| Crystal | Symmetry | System | Functional | Volume per atom [A^3/atom] | measured |
|---|---|---|---|---|---|
| TaMoCAs | P3m1, No. 156 | - | PBEsol | 13.3 | - |
| cubic scandium mononitride | - | - | PBEsol | 11.2 | volume = 11.46 Å³/atom (diffraction) |
| CsCl-type ruthenium aluminide | - | - | r2SCAN | 13.4 | volume = 13.39 Å³/atom (diffraction) |
| ordered Cd₀.₅Zn₀.₅Se | P4̄m2, No. 115 | at 6 GPa | PET-OMat-S (machine-learned potential) | 24.2 | - |
| wurtzite ZnS | P63mc | - | LDA | 18.7 | volume = 19.81 Å³/atom (diffraction) |
| indium(III) nitride | - | ε_biax = +1.5% in the (0001) plane | GFN1-xTB (tight binding) | 17.7 | unstrained InN (P63mc): volume = 15.39 Å³/atom (diffraction) |
| c-boron arsenide | - | ε_biax = +1.2% in the (001) plane | r2SCAN | 13.9 | unstrained BAs (F-43m): volume = 13.63 Å³/atom (diffraction) |
| TaMo | Cmmm | - | PBEsol | 16.4 | - |